Calculated properties

Compound	Symmetry	Case	Functional	Remark	Result	expt.
GeC	#166	uniaxial ε_[1-100] = +3%, ε_⊥ = 0	DFT-PBEsol	-	average nearest-neighbor distance 1.788 Å; d_min(Ge–first shell) 2.017 Å; distance from Ge to its farthest first-shell neighbor 2.043 Å	-
TaMo3	#123	-	DFT-PBEsol	-	ΔE_f -0.12 eV per atom	-
Na2O	Fm-3m	at 10 GPa	DFT-PBEsol	-	conduction-band effective mass 0.34 m_e	-
BeCdSSe	#156	-	SCAN	-	calculated smallest direct gap 1.501 eV	-
fluorite-type AuIn2	-	at 4 gigapascals	WC+SOC	-	calculated bandgap 0.00 eV	AuIn2 (Fm-3m) at ambient pressure: band gap 0 eV (a metal, no gap)
AlB2-type NbB2	#191	-0.5% uniaxial strain parallel to [0001]	rev-vdW-DF2	-	V/N 9.3 Å^3/atom	-
AlSb	-	+0.75% uniaxial strain parallel to [111]	PBE+D3(BJ)	-	conduction-band effective mass 0.33 m_e	unstrained AlSb (zincblende, F-43m): electron mass 0.39 m_e
Pb2MgS3	#164	-	DFT-PBEsol	doubtful	average high-frequency dielectric constant 11.38; polarization-averaged long-wavelength refractive index 3.373	-